DFT results

## Cs2 Ge3 Te8 Zn1 (P212121)
r2SCAN+rVV10 results
formation energy per atom: -0.49 eV/atom

## Ni1 Sc1 (Pm-3m)
DFT-r2SCAN results
cell volume per atom: 15.6 Å^3/atom
experiment: volume 15.94 Å³/atom (diffraction)

## Au1 Cl3 (P21/c)
vdW-DF-cx results
cell volume per atom: 26.7 Å^3/atom
experiment: volume 26.81 Å³/atom (diffraction)

## In2 S6 Zn3 (P3m1)
r2SCAN0 results
calculated band gap Eg: 1.63 eV
experiment: band gap 2.74 eV (powder, diffuse reflectance)

## Co4 Nb2 O9 (P-3c1)
HSE06+D3 results
remark: D3 may have made this false
spin moment at the Co site: 2.60 μ_B
experiment: ordered moment 3 μB (for Co, 4.2 K)

## Au1 Hf2 (I4/mmm)
BEEF-vdW results
formation energy per atom: -0.40 eV/atom

## K2Au2SnS4 (P-1)
revPBE+D3 results
formation energy per atom: -0.68 eV/atom

## Mg1 Nb2 O6 (Pbcn)
B3LYP results
ion-clamped dielectric constant: 4.28

## Br1 Na1 O3 (P213)
HSEsol results
remark: of the electrons alone, at long wavelengths
refr. index: 1.61
birefringence: 0.000
experiment: refractive index 1.6117 (cubic, single crystal, at 672 nm)

## LaIn3 (Pm-3m)
revTPSS results
a-axis length: 4.701 Å
experiment: a = 4.732 Å

## chalcopyrite AgInSe2 (I-42d)
HSEsol results
formation energy per atom: -0.53 eV/atom
experiment: formation enthalpy -241.8 kJ/mol

## rock-salt AgCl
r2SCAN0 results
a-axis length: 5.561 Å
experiment: a = 5.547 Å (sodium chloride structure)

## tetragonal V5Si3
BLYP results
cell volume per atom: 13.5 Å^3/atom
experiment: volume 13.21 Å³/atom (diffraction)

## alpha-GeTe (R3m)
PBE0 results
a-axis length: 4.173 Å
c-axis length: 11.120 Å
experiment: a = 4.173, c = 10.691 Å (300 K, diffraction)

## Cd1 P4 (P21/c)
LAK results
cell volume per atom: 21.6 Å^3/atom
experiment: volume 20.67 Å³/atom (diffraction)

## paraelectric CsH2PO4
vdW-DF-cx results
a-axis length: 4.919 Å
lattice constant b: 6.267 Å
c-axis length: 7.875 Å
β angle: 108.59 degrees
experiment: a = 7.912, b = 6.383, c = 4.882 Å (295 K, on the paper's own axes)

## zinc-blende CuI
PBE+D3 results
TO phonon frequency at Γ: 143 cm⁻¹
experiment: zone-centre TO phonon 124 cm⁻¹ (zincblende)

## HoMnO3 (P63cm)
DFT-r2SCAN results
elastic stiffness constant C66: 59.7 GPa

## cubic BaF2
revPBE results
low-frequency dielectric constant: 10.4
experiment: static permittivity 7.33 (fluorite, single crystal, at 1 MHz)

## Ga1 P1
AM05 results
longitudinal sound speed cl: 6.11 km s⁻¹
transverse sound velocity: 3.61 km s⁻¹
Debye temperature TD: 434 K
experiment: longitudinal speed of sound 6.32 km/s (298 K), transverse speed of sound 3.75 km/s, Debye temperature 446 K (300 K)

## OsO4 (C2/c)
B3LYP results
remark: it relaxed far from the starting structure
a-axis length: 10.199 Å
lattice constant b: 6.489 Å
c-axis length: 8.733 Å
β angle: 113.41 degrees

## Li2O (Fm-3m)
PBE0 results
cell volume per atom: 7.9 Å^3/atom
experiment: volume 8.26 Å³/atom (diffraction)

## BaV2O6·H2O (P212121)
revPBE results
remark: it relaxed far from the starting structure
bulk modulus B: 16 GPa

## CsGdCdSe3 (Cmcm)
PBE+D3 results
remark: in its own antiferromagnetic order
magnetic moment: 0.00 μB/atom